K2AgIn3Se6 (C2/c) by RPBE -> lattice constant a 12.169 Å, lattice parameter b 12.131 Å, cell parameter along the c axis 22.247 Å, lattice angle β 98.23 degrees
orthorhombic cadmium stannate by PBE -> lattice constant a 5.646 Å, lattice parameter b 10.109 Å, cell parameter along the c axis 3.241 Å; vs lab value: a = 5.546, b = 9.888, c = 3.193 Å (diffraction, on the paper's own axes)
CsSbS2 (P21/c) by PBE -> lattice constant a 7.976 Å, lattice parameter b 9.903 Å, cell parameter along the c axis 7.213 Å, lattice angle β 102.14 degrees; vs lab value: a = 7.715, c = 7.059 Å (structure determination, on the paper's own axes)
chalcopyrite cadmium germanium arsenide (I-42d, No. 122) by rev-vdW-DF2 -> lattice constant a 6.013 Å, cell parameter along the c axis 11.385 Å; vs lab value: a = 5.946, c = 11.213 Å
triclinic La4Cu6MnS10 (lanthanum copper manganese sulfide) (P-1, No. 2) by r²SCAN+D4 -> lattice constant a 6.561 Å, lattice parameter b 7.280 Å, cell parameter along the c axis 8.786 Å, lattice angle α 83.54 degrees, lattice angle β 74.31 degrees, γ 89.90 degrees
cubic Laves phase Ni2Sc by vdW-DF-cx -> lattice constant a 6.827 Å; vs lab value: a = 6.926 Å (diffraction)
rhombohedral perovskite cesium germanium iodide by r²SCAN+D3 -> lattice constant a 8.358 Å, cell parameter along the c axis 10.614 Å; vs lab value: a = 8.358, c = 10.61 Å (293 K, diffraction)
TiMn2 (P63/mmc) by AM05 -> lattice constant a 4.669 Å, cell parameter along the c axis 7.723 Å; vs lab value: a = 4.833, c = 7.938 Å (diffraction)
D022 tantalum trialuminide (I4/mmm, No. 139) by r²SCAN-L -> lattice constant a 3.832 Å, cell parameter along the c axis 8.491 Å; vs lab value: a = 3.84 Å (tI8)
Dy2O3 (Ia-3) by BEEF-vdW -> lattice constant a 10.714 Å; vs lab value: a = 10.63 Å (diffraction)
rhombohedral YCsTe3O8 (R-3, No. 148) by PBE0 -> lattice constant a 7.333 Å, cell parameter along the c axis 29.210 Å; vs lab value: a = 7.377, c = 28.933 Å (298 K, diffraction)
chalcostibite copper antimony disulfide by rVV10 -> lattice constant a 6.180 Å, lattice parameter b 3.859 Å, cell parameter along the c axis 14.663 Å; vs lab value: a = 6.018, b = 3.796, c = 14.495 Å (diffraction, on the paper's own axes)
orthorhombic bismuth selenoiodide (Pnma, No. 62) by r²SCAN+D4 -> lattice constant a 8.858 Å, lattice parameter b 4.237 Å, cell parameter along the c axis 10.764 Å; vs lab value: a = 8.697, b = 4.221, c = 10.574 Å (293 K, diffraction, on the paper's own axes)
tetragonal PtHg2 intermetallic (P4/mmm, No. 123) by B3LYP -> lattice constant a 4.885 Å, cell parameter along the c axis 3.012 Å; vs lab value: a = 4.68, c = 2.91 Å
orthorhombic Cs2ZnSn3Se8 (cesium zinc tin selenide) (P212121, No. 19) by r²SCANh -> lattice constant a 7.901 Å, lattice parameter b 13.079 Å, cell parameter along the c axis 18.573 Å; vs lab value: a = 7.815, b = 12.653, c = 18.375 Å (293 K, diffraction, on the paper's own axes)
rhombohedral titanium trifluoride (R-3c, No. 167) by HSE06 -> lattice constant a 5.571 Å, cell parameter along the c axis 13.669 Å; vs lab value: a = 5.434, c = 13.642 Å (diffraction)